Calculated properties

| formula | space group | functional | result | measured |
|---|---|---|---|---|
| lithium calcium titanium oxide Li₂CaTiO₄ | I4̄2m | DD-r²SCANH | calculated band gap 7.69 eV | - |
| KCrSe3 | Cmcm | r²SCAN+rVV10 | volume 24.5 Å³ per atom | - |
| sodium thorium bismuth antimonide NaTh₃Bi₂Sb₂ | R3̄m | r²SCAN+rVV10 | density 8.52 g/cm³; cohesive energy 4.65 eV/atom; states at Fermi level 0.33 per eV per atom | - |
| HgOHF | P2₁2₁2₁ | r²SCAN+D4 | calculated band gap 1.67 eV | - |
| lutetium copper carbide Lu₃CuC₄ | Immm | r²SCAN | width of the hyperbolic range of photon energy 0.00 eV; chroma C* 13; lightness L* 70; redness a* -2; yellowness b* 13; least plasma energy over polarisations 2.37 eV | - |
| L12 Ru₃Nb | - | r²SCAN | density 11.33 g/cm³; energy above competing phases -34 meV/atom; cohesive energy 6.48 eV/atom; states at Fermi level 1.03 per eV per atom | - |
| sodium beryllium tin sulfide Na₂BeSnS₄ | I4̄2m | at 0 K, r²SCAN | largest clamped Pockels coefficient r 3.94 pm/V; largest clamped n³r 43.4 pm/V; largest clamped n³r over the permittivity along the field 3.67 pm/V | - |
| BiGeSbO₆ | P312 | HSE | calculated least direct gap 4.18 eV | - |
| MoRb₃O₃F₃ | R3 | r²SCAN | density 4.00 g/cm³; energy above competing phases -26 meV/atom; cohesive energy 4.56 eV/atom | - |
| lutetium platinum cadmium antimonide LuPt₂CdSb₂ | P4̄m2 | r²SCAN | density 11.30 g/cm³; cohesive energy 4.48 eV/atom; states at Fermi level 0.318 per eV per atom | - |
| Heusler Rh2MnGe | Fm-3m | r²SCAN | largest atomic moment 3.87 μB; magnetisation 1.06 T; size of the spin polarisation at Fermi level 83 %; lead of parallel spins over the best other order 48 meV per magnetic atom | saturation moment per atom = 1.07 μB (L2_1) |
| copper scandium sulfide CuScS₂ | P3m1 | an optimally tuned hybrid with spin-orbit coupling | calculated band gap 2.25 eV | band gap = 1.8 eV (optical absorption) |
| magnesium indium fluoride MgIn₂F₄ | I4/mmm | r²SCAN+rVV10 | formation energy -2.62 eV per atom | - |
| zirconium oxide Zr₃O | R3̄c | r²SCAN | plasma energy in r2SCAN 2.13 eV; resistivity at 300 K of a square wire 8 nm wide in r2SCAN 54.9 μΩ cm; phonon-limited resistivity at 77 K by Ziman's formula in r2SCAN 8.17 μΩ cm; rise of the phonon-limited resistivity with temperature at 300 K in r2SCAN 0.37 % per K; Drude lifetime of the electrons at 300 K in r2SCAN 18.7 fs; ratio of the highest to the lowest resistivity by direction 2.30 | - |
| Sc2ReOs3 | P63/mmc | linear response in PBEsol | electron-phonon coupling λ 1.09 | - |
| lithium scandium iridium germanide LiScIrGe | F4̄3m | GGA-PBEsol | volume 14.8 Å³ per atom | - |